Computed values

W2MoN3 (space group Amm2), +2% (001) biaxial strain by DFT-PBEsol => volume 10 Å³/atom
BN (space group Fmm2), [100] axis strained uniaxially by -2.4% by rev-vdW-DF2 => volume 9 Å³/atom [observed: unstrained BN (F-43m): volume = 5.91 Å³/atom (diffraction)]
K2Ni5Sn3 (space group I4/mmm) by DFT-PBE => volume 21 Å³/atom
zinc-blende GaSb (space group F-43m), -4.5% (111) biaxial strain by PBE+D4 => volume 27 Å³/atom
ZnCdRh4O8 (space group F-43m) by DFT-PBE => volume 12 Å³/atom
In2GaAl3P2N4 (space group P1), +2.4% (001) biaxial strain by DFT-PBE => volume 16 Å³/atom
1T-RhTe2 by DFT-r2SCAN => volume 25 Å³/atom [observed: RhTe2 (Pa-3): volume = 22.27 Å³/atom (diffraction)]
TaNbCo4 (space group P-6m2), -1.6% (0001) biaxial strain by PET-OMat-S (machine-learned potential) => volume 12 Å³/atom
CaCuO2 (space group P4/mmm) by PBE+D4 => volume 12 Å³/atom
CuO (space group P4_2/mmc), +4.5% (100) biaxial strain by DFT-PBEsol => volume 11 Å³/atom [observed: unstrained CuO (C2/c): volume = 10.13 Å³/atom (diffraction)]
ZrPt3Se8 (space group P2/m), +0.8% (001) biaxial strain by PBE+D3(BJ) => volume 21 Å³/atom
HfZrPdP (space group P21/m) by DFT-PBE => volume 18 Å³/atom